First-principles data

Pb₄CdTe₅(110) surface (I4/m, No. 87), film 21.2 angstroms in thickness by r2SCAN → electron affinity (EA) 3.97 eV
Al₆C₃SeS₂(10-10) surface (P31m, No. 157), film 15.5 angstroms in thickness by PBE → electron affinity (EA) 3.17 eV
Hf₂N₂O(001) surface (C2/c, No. 15), film 7.2 angstroms in thickness by PBEsol → electron affinity (EA) 4.09 eV
Ga₂AlBAs₄(11-20) surface (P3m1, No. 156), film 3.8 angstroms in thickness by PBEsol → electron affinity (EA) 3.97 eV
wurtzite GaP(11-20) surface (P6₃mc, No. 186), film 7.8 angstroms in thickness by HSE06@PBE → electron affinity (EA) 3.54 eV; vs expt.: GaP (cubic, F-43m): electron affinity 4 eV
vacancy-ordered double perovskite Cs₂SnBr₆(111) surface (Fm-3m, No. 225), film 18.7 angstroms in thickness by vdW-DF-cx → electron affinity (EA) 4.61 eV
GeAsSe, ultrathin sheet by HSE03 → electron affinity (EA) 3.50 eV
corundum-type Ga₂O₃(0001) surface, film 4.5 angstroms in thickness by PBE → electron affinity (EA) 3.92 eV; vs expt.: Ga2O3 (β): electron affinity 4 eV (bulk)
zinc-blende ZnS(110) surface (F-43m, No. 216), film 5.7 angstroms in thickness by PBE+D3(BJ) → electron affinity (EA) 3.51 eV; vs expt.: electron affinity 3.8 eV ((110) face, photoemission ionisation energy minus band gap)
ordered In₀.₅Ga₀.₅Te(11-20) surface (R-3m, No. 166), film 4.3 angstroms in thickness by PBE → electron affinity (EA) 4.70 eV
layered perovskite K₂MnF₄(001) surface, film 13.1 angstroms in thickness by PBEsol → electron affinity (EA) 1.09 eV
GeSi₂(001) surface (C2/m, No. 12), H-terminated 11.5 Å slab by HSE06@PBE → electron affinity (EA) 3.31 eV
BiBr₃ (C2/m, No. 12), ultrathin sheet, 1 ML by HSE06@PBE → electron affinity (EA) 3.95 eV
CdHgSe2 (P3m1), (11-20) surface, 6.5 Å film by PBE → electron affinity (EA) 3.86 eV
ordered Hf₀.₅Zr₀.₅Se₂(010) surface (P2₁/m, No. 11), film 7.9 angstroms in thickness by HSE06@PBE → electron affinity (EA) 3.82 eV
TiO₂(B) (C2/m, No. 12), (100)-oriented surface, film 11.6 angstroms in thickness by PBEsol (remark: doubtful: a label or description may not fit the structure that was computed) → electron affinity (EA) 4.37 eV; vs expt.: TiO2 (rutile, P42/mnm): electron affinity 4 eV (single crystal, vacuum-reduced n-type, derived using Au work function 4.9 eV, Au Schottky barrier height)
Al₃P₂As(11-20) surface (P3m1, No. 156), film 9.8 angstroms in thickness by LDA → electron affinity (EA) 4.90 eV
KYF₄(11-20) surface (R-3m, No. 166), film 4.0 angstroms in thickness by rev-vdW-DF2 → electron affinity (EA) 1.80 eV
Cu2InAlO4 (P-3m1), (10-10) surface, 10.8 Å film by r2SCAN+rVV10 → electron affinity (EA) 4.23 eV
alpha-quartz SiO2 (P3221), (0001) surface, 12.7 Å film by r2SCAN0+D4 → electron affinity (EA) 3.61 eV; vs expt.: SiO2 (amorphous): electron affinity 0.9 eV (300 K, approximate)
Mg₂ZnO₃(001) surface (Immm, No. 71), film 9.1 angstroms in thickness by PBE → electron affinity (EA) 3.03 eV
ordered PtS₀.₅SeTe₀.₅(010) surface (Cm, No. 8), film 3.8 angstroms in thickness by PBE → electron affinity (EA) 4.06 eV
cotunnite-type CaH₂(010) surface (Pnma, No. 62), film 3.6 angstroms in thickness by r2SCAN → electron affinity (EA) 1.65 eV
O3-NaCoO₂(11-20) surface (R-3m, No. 166), film 8.7 angstroms in thickness by PBE+U → electron affinity (EA) 2.66 eV